First-principles data

TlMnZrF7 (Cmcm, #63); r²SCAN+U; volume per atom: 15 Å³ per atom [experiment: TlMnZrF7 (P21/m): volume 15.17 Å³/atom (293 K, diffraction)]
Tl2AgBS3 (R3); r²SCAN+rVV10; E_form: -0.4 eV per atom
LaSbTe (Pnma, #62); PBE; calculated density: 6.77 g cm⁻³; energy above the lowest-energy combination of other phases: -88 meV/atom; cohesive energy (E_coh): 4.39 eV per atom; D(E_F): 0.12 per eV per atom
CsMnFeSe3 (C2221); r2SCAN; E_form: -1.0 eV per atom
PbFe2O4 (Ama2); a study of an altermagnet's splitting in HSE06 (with r²SCAN+U's k-mesh correction) (remark: from a coarse k-mesh); mean AM spin splitting at the HSE06 level: 0.027 eV
CuSnF6 (P-1, #2); r2SCAN; volume per atom: 13 Å³ per atom [experiment: volume 13.44 Å³/atom (diffraction)]
Si2As2H (Pbam, #55); r2SCAN; E_form: 0.0 eV per atom
Bi3O4Cl (C2/c, #15); PBE; calculated density: 7.57 g cm⁻³; cohesive energy (E_coh): 3.92 eV per atom
Co2Si5O12 (I-4, #82); r²SCAN+U; maximum local moment m_max: 2.51 μB; saturation magnetization: 0.00 T; min(E_non-FM) − E_FM: -25 meV per magnetic atom
Ag7CuAs4O14Cl (Cc, #9); r2SCAN (remark: the magnetic order is undecided); magnetization M: 0.0 μ_B/atom
LiNiO2 (C2/m, #12); r²SCAN+U+rVV10; magnetization M: 0.2 μ_B/atom
Na2RuNbO6 (P21/c, #14); HSE06; Heyd–Scuseria–Ernzerhof (HSE06) energy gap E_g: 1.18 eV